WC run on trigonal Be2CaP2 in P-3m1 finished: calculated smallest direct gap = 1.361 eV
HSE06@PBE run on InBr in Cmcm finished: calculated smallest direct gap = 1.460 eV [experimental value: smallest direct gap 2.33 eV (2 K, polarised reflection)]
DFT (PBEsol) run on Li3Sb in Fm-3m finished: calculated smallest direct gap = 2.451 eV [experimental value: Li3Sb (Fm-3m): smallest direct gap 3.1 eV (film, optical)]
WC run on ZnTe in F-43m, at 1 GPa finished: calculated smallest direct gap = 1.285 eV [experimental value: ZnTe (F-43m) at ambient pressure: band gap 2.39 eV (2 K)]
DFT (PBE) run on zinc-blende aluminum monophosphide, +1% biaxial strain parallel to (001), zero out-of-plane strain finished: calculated smallest direct gap = 3.027 eV [experimental value: unstrained AlP (F-43m): smallest direct gap 3.62 eV (experimental value from Madelung's handbook)]
HSE06@PBE run on tetragonal platinous sulfide in P4_2/mmc, -3% equibiaxial strain in (001) finished: calculated smallest direct gap = 1.433 eV [experimental value: unstrained PtS (P42/mmc): band gap 0.64 eV (thermal gap)]
PBE+D3 run on rock-salt calcium monosulfide in Fm-3m finished: calculated smallest direct gap = 3.146 eV [experimental value: smallest direct gap 5.3 eV]
PBEsol+SOC run on rutile tin(IV) oxide, -1% equibiaxial strain in (001) finished: calculated smallest direct gap = 0.996 eV [experimental value: unstrained SnO2 (P42/mnm): band gap 3.5 eV (approximate)]
PBE0 run on hexagonal ordered Si0.5Sn0.5 in P-6m2, -1.6% equibiaxial strain in (0001) finished: calculated smallest direct gap = 1.643 eV
PBE+D3(BJ) run on β-CdH2O2 finished: calculated smallest direct gap = 2.009 eV
HSE06@PBE run on rhombohedral germanium(II) telluride finished: calculated smallest direct gap = 0.716 eV
r²SCAN0 run on zinc-blende beryllium monosulfide in F-43m, -1.5% [111] uniaxial strain finished: calculated smallest direct gap = 7.765 eV
DFT (PBEsol) run on magnesium monoxide, -1.2% equibiaxial strain in (001) finished: calculated smallest direct gap = 4.766 eV [experimental value: unstrained MgO (rock-salt, Fm-3m): band gap 7.8 eV (approximate)]
r2SCAN meta-GGA run on trigonal AlInScN3 in P3m1, +3% [0001] uniaxial strain finished: calculated smallest direct gap = 2.502 eV
PBE0 run on defect chalcopyrite cadmium indium selenide finished: calculated smallest direct gap = 2.465 eV [experimental value: smallest direct gap 1.49 eV (β, absorption edge)]
HSE03 run on tetragonal ordered Sc0.5Al0.5N in P4/nmm finished: calculated smallest direct gap = 1.068 eV
PBE+D3(BJ) run on rock-salt BaTe in Fm-3m, +2% biaxial strain in the (110) plane, other dimensions held finished: calculated smallest direct gap = 1.974 eV
HSE06 hybrid DFT run on KF in Fm-3m finished: calculated smallest direct gap = 8.359 eV [experimental value: band gap 10.9 eV]
PBEsol0 run on half-Heusler hafnium nickel stannide finished: calculated smallest direct gap = 2.128 eV
LAK run on CsCl-type potassium bromide finished: calculated smallest direct gap = 5.206 eV [experimental value: KBr (rock salt, Fm-3m): band gap 7.4 eV (mostly low-temperature values)]
GW (G0W0@PBE) run on SnGeSi4 in I-4m2, +1.5% biaxial strain in the (001) plane finished: calculated smallest direct gap = 0.661 eV
HSE06 hybrid DFT run on half-Heusler PtScSb in F-43m finished: calculated smallest direct gap = 1.502 eV
rSCAN run on rhombohedral SnGeSSe in R3m, +3% equibiaxial strain in (0001) finished: calculated smallest direct gap = 0.551 eV
DFT (PBEsol) run on rhombohedral HgBaO2 in R-3m, -0.5% equibiaxial strain in (0001) finished: calculated smallest direct gap = 2.682 eV